Simulation summary

Calculations on Cu2Sb-type manganese aluminum germanide ([001] axis strained uniaxially by +2%) with r²SCAN+rVV10 yield a DOS within ~0.2 eV of EF of 0.314 states/eV per atom, a spin polarisation near the Fermi level of 48.76 %, a maximum site-projected spin moment of 2.611 Bohr magnetons, an energy difference ΔE with respect to the unstrained lattice of 4.386 meV atom⁻¹ and a σ (uniaxial, tension positive) of 4.635 GPa. In the lab, unstrained MnAlGe (P4/nmm) shows an ordered moment of 1.4 μB (powder, for Mn, neutron diffraction). Calculations on SrZnC2O6 (space group R-3, #148) with mBEEF yield an average electron effective mass of 0.95 m₀. Calculations on LaScIn2O6 (space group R-3) with SevenNet-l3i5 (machine-learned potential) yield an isotropic shear modulus μ (Hill approximation) of 50.64 GPa, a Young's modulus (Voigt–Reuss–Hill average) of 132.3 GPa, a c11 of 208.2 GPa, a c12 of 88.20 GPa, a c13 of 64.59 GPa and a c33 of 179.6 GPa. With MACE-MPA-0 (machine-learned potential), we obtain for Mg2Cu3As (space group R-3m, #166) a ΔEf of -0.2 eV/atom. With HSE06, we obtain for CdHfN2 (space group R-3m, #166) a theoretical direct band gap of 3.260 eV. With PBEsol, we obtain for Be3Zn3SeTe5 (space group P3m1, #156) a frequency of the lowest Γ-point optical mode (negative values denote imaginary frequencies) of 30.19 cm⁻¹. Calculations on Co2FeAl (space group P4/mmm, #123) with PBEsol yield a net spin moment of 1.2 μB/atom. Measurements on Co2FeAl (Fm-3m) find a saturation moment per atom of 1.24 μB (bulk). Calculations on Li2YScSe3S (space group Pm, #6) with r2SCAN yield a V/N of 21 Å3/atom. With r2SCAN, we obtain for LiMgTlF4 (space group I4mm, #107) a ΔEf of -2.9 eV/atom. Calculations on AgGaTe2O8 (space group C2/m) with r2SCAN yield a volumetric mass density of 5.447 g/cc, an average nearest-neighbour interatomic distance of 1.879 Å, a unit-cell parameter a of 8.303 Å, a cell parameter along the b axis of 5.716 Å, a unit-cell parameter c of 7.214 Å and an angle between the a and c axes of the conventional cell of 92.78 degrees. Calculations on WSi2C3 (space group Imm2, #44) ([001] axis strained uniaxially by +1.5%) with vdW-DF2 yield a DOS within ~0.2 eV of EF of 0.465 states/eV per atom, an energy difference ΔE with respect to the unstrained lattice of 1.774 meV atom⁻¹ and a σ (uniaxial, tension positive) of 3.522 GPa. With MACE-MPA-0+D3(BJ) (machine-learned potential), we obtain for Y2ScGaN4 (space group Pmmm, #47) an isotropic shear modulus μ (Hill approximation) of 98.59 GPa, a Young's modulus (Voigt–Reuss–Hill average) of 249.6 GPa, a Voigt-Reuss-Hill Poisson ratio ν_VRH of 0.266, a vL (polycrystal) of 7.363 km s⁻¹, an isotropic aggregate VS of 4.160 km s⁻¹ and a θD^el of 590.4 K. Calculations on Cs2HgSe (space group Fm-3m, #225) with HSE06 yield a V/N of 41 Å3/atom. With PBEsol, we obtain for PtNiCu2 (space group I-4m2, #119) (remark: doubtful) an avg. Fermi velocity vF of 1.880 10⁵ m/s. With LDA, we obtain for Ba2CaRuO6 (space group I4/m, #87) (remark: not the ground state) a DOS within ~0.4 eV of EF of 0.509 states/eV per atom, a spin polarisation near the Fermi level of 29.71 % and a maximum site-projected spin moment of 0.894 Bohr magnetons. Calculations on magnesium molybdate (MgMoO4) (space group C2/c, #15) with MS1 (remark: doubtful) yield a hole effective mass (harmonic mean over directions) of 1.469 m₀.